When HfSiO4 (Cmmm) is calculated with DFT (PBEsol), the modulus of rigidity (Hill average) is 134.6 GPa, the isotropic Young's modulus in the Voigt–Reuss–Hill (VRH) scheme is 343.9 GPa, the Hill-averaged Poisson ratio is 0.277, the polycrystalline longitudinal elastic wave velocity vl is 7.729 km s⁻¹, the vt (polycrystal) is 4.290 km s⁻¹ and the θD^el is 655.2 K. When HfSiO4 (I41/amd) is measured, the Young's modulus is 297 GPa (powder, nanoindentation). When MoNbCrN3 (Imm2) is calculated with SevenNet-0 (machine-learned potential), the modulus of rigidity (Hill average) is 52.31 GPa, the isotropic Young's modulus in the Voigt–Reuss–Hill (VRH) scheme is 147.0 GPa, the Hill-averaged Poisson ratio is 0.405, the polycrystalline longitudinal elastic wave velocity vl is 6.558 km s⁻¹, the vt (polycrystal) is 2.619 km s⁻¹ and the θD^el is 406.4 K. We ran PET-MAD-S 1.6 (machine-learned potential) on ordered Mg0.625Cd0.375S (Cmm2) and found that its modulus of rigidity (Hill average) is 18.74 GPa, its isotropic Young's modulus in the Voigt–Reuss–Hill (VRH) scheme is 50.86 GPa and its ΔE vs. P-4 order is 2.121 meV atom⁻¹. We ran DFT (PBEsol) on RuSe2 (Pnnm) (using the FeSe2 cell parameters) and found that its modulus of rigidity (Hill average) is 97.94 GPa and its isotropic Young's modulus in the Voigt–Reuss–Hill (VRH) scheme is 261.2 GPa. When Li2NbSbO6 (R-3) is calculated with SevenNet-l3i5 (machine-learned potential), the modulus of rigidity (Hill average) is 87.09 GPa, the isotropic Young's modulus in the Voigt–Reuss–Hill (VRH) scheme is 217.2 GPa, the C11 is 255.4 GPa, the C12 is 66.81 GPa, the C13 is 101.7 GPa and the C33 is 235.9 GPa. When TiTaO4 (I-4m2) is calculated with CHGNet 0.3.0 (machine-learned potential), the modulus of rigidity (Hill average) is 22.17 GPa, the isotropic Young's modulus in the Voigt–Reuss–Hill (VRH) scheme is 62.42 GPa, the C11 is 268.0 GPa, the C12 is 121.1 GPa, the C13 is 92.77 GPa and the C33 is 88.52 GPa. We ran SevenNet-0+D3(BJ) (machine-learned potential) on H2CdO2 (Cm) and found that its modulus of rigidity (Hill average) is 20.94 GPa, its isotropic Young's modulus in the Voigt–Reuss–Hill (VRH) scheme is 56.30 GPa and its energy relative to the P-3m1 phase is -22.94 meV atom⁻¹. When ordered Ta0.75Nb0.25P (Pmm2) is calculated with PET-OMat-S (machine-learned potential), the modulus of rigidity (Hill average) is 123.9 GPa and the isotropic Young's modulus in the Voigt–Reuss–Hill (VRH) scheme is 307.0 GPa. We ran PET-OMAD-S (machine-learned potential) on TiNbMoSi6 (P2) and found that its modulus of rigidity (Hill average) is 118.7 GPa and its isotropic Young's modulus in the Voigt–Reuss–Hill (VRH) scheme is 286.9 GPa. When ordered Hf0.5Ti0.5N (P-3m1) is calculated with PET-OMat-S (machine-learned potential), the modulus of rigidity (Hill average) is 124.2 GPa, the isotropic Young's modulus in the Voigt–Reuss–Hill (VRH) scheme is 316.2 GPa, the C11 is 392.7 GPa, the C12 is 94.62 GPa, the C13 is 160.8 GPa and the C33 is 504.7 GPa. We ran DFT (PBE) on hexagonal Li3Sb and found that its modulus of rigidity (Hill average) is 24.07 GPa, its isotropic Young's modulus in the Voigt–Reuss–Hill (VRH) scheme is 56.50 GPa, its C11 is 73.71 GPa, its C12 is 15.74 GPa and its C13 is 2.08 GPa. When L12 Au3Cu is calculated with PET-OMAD-S (machine-learned potential), the modulus of rigidity (Hill average) is 34.57 GPa, the isotropic Young's modulus in the Voigt–Reuss–Hill (VRH) scheme is 96.58 GPa, the C11 is 190.3 GPa, the C12 is 139.5 GPa, the C44 is 42.47 GPa and the Hill-averaged Poisson ratio is 0.397. When Cu2InAlO4 (P-3m1) is calculated with SevenNet-l3i5+D3(BJ) (machine-learned potential), the modulus of rigidity (Hill average) is 48.61 GPa, the isotropic Young's modulus in the Voigt–Reuss–Hill (VRH) scheme is 131.7 GPa, the C11 is 195.8 GPa, the C12 is 91.91 GPa, the C13 is 103.6 GPa and the C33 is 471.8 GPa. We ran PET-OMAD-S (machine-learned potential) on PtPdGeSi (Cc) and found that its modulus of rigidity (Hill average) is 53.67 GPa, its isotropic Young's modulus in the Voigt–Reuss–Hill (VRH) scheme is 144.8 GPa, its highest zone-center phonon frequency of the computed cell is 389.5 cm^-1 and its ΔE vs. Pm order is -8.605 meV atom⁻¹. We ran MACE-MPA-0 (machine-learned potential) on ordered Ga0.5In0.5P0.25Sb0.75 (R3m) and found that its modulus of rigidity (Hill average) is 20.97 GPa, its isotropic Young's modulus in the Voigt–Reuss–Hill (VRH) scheme is 54.63 GPa, its C11 is 80.26 GPa, its C12 is 34.03 GPa, its C13 is 25.05 GPa and its C33 is 86.59 GPa. We ran DFT (PBEsol) on AgAuTe (Cmcm) (remark: doubtful) and found that its modulus of rigidity (Hill average) is 15.47 GPa, its isotropic Young's modulus in the Voigt–Reuss–Hill (VRH) scheme is 41.34 GPa, its Hill-averaged Poisson ratio is 0.336, its polycrystalline longitudinal elastic wave velocity vl is 2.535 km s⁻¹, its vt (polycrystal) is 1.260 km s⁻¹ and its θD^el is 144.8 K.